| crystal | space group | system | theory | remark | computed bandgap energy [eV] | experiment |
|---|---|---|---|---|---|---|
| GaInSc2Mg2C4 | I-42m | - | GGA-PBEsol | - | 0.37 | - |
| Ta2O5 | Cmmm | - | PBE0@PBE | - | 4.68 | Ta2O5 (phase not stated): band gap 3.9 eV |
| AlGa5As6 | Cm | - | HSE06@PBE | - | 1.06 | - |
| Al2InP2As | P3m1 | - | HSE06@PBE | - | 2.05 | - |
| AlIn2Sb3 | P3m1 | - | GGA-PBEsol | doubtful: the gap is so narrow that the bands may be crossed or inverted | 0.13 | - |
| CoBr2 | - | 2D slab | MS2 | - | 1.50 | - |
| SrKCO3F | P-6m2 | (11-20) slab, 13.1 Å film | HSE06@PBE | - | 5.33 | bulk SrKCO3F (P-6m2): optical gap 6.36 eV (single crystal, UV transmission cut-off wavelength) |
| SnHfO4 | C2/m | - | r²SCAN+rVV10 | - | 3.09 | - |
| monteponite (CdO) | - | - | HSE | doubtful: the step to a band edge, which was taken from another method's bands, may not hold here | 0.78 | optical gap 2.1 eV (mostly optical values, may exceed electronic gap) |
| Cr2MoSi6 | C222 | (0 0 1) slab, 12.9 Å film | GGA-PBE | doubtful | 0.00 | - |
| cubic perovskite MgKF3 | Pm-3m | - | GGA-PBEsol | - | 7.16 | - |
| rock-salt HfN | Fm-3m | - | HSE | - | 0.00 | band gap 0 eV (a metal, no gap) |
| BiSbSeTe2 | P2/m | - | HSE | - | 0.55 | - |
| MoWSi4 | P4/mmm | (1 0 1) slab, 5.9 Å film | GGA-PBEsol | - | 0.00 | - |
| MoNbS2Se2 | P-6m2 | - | GFN1-xTB (tight binding) | doubtful: it relaxed to a cell whose proportions differ from the given one's by over 8% | 0.00 | - |
| Sn2Au7Cs4 | R-3m | - | PBEsol+D3(BJ) | - | 0.00 | - |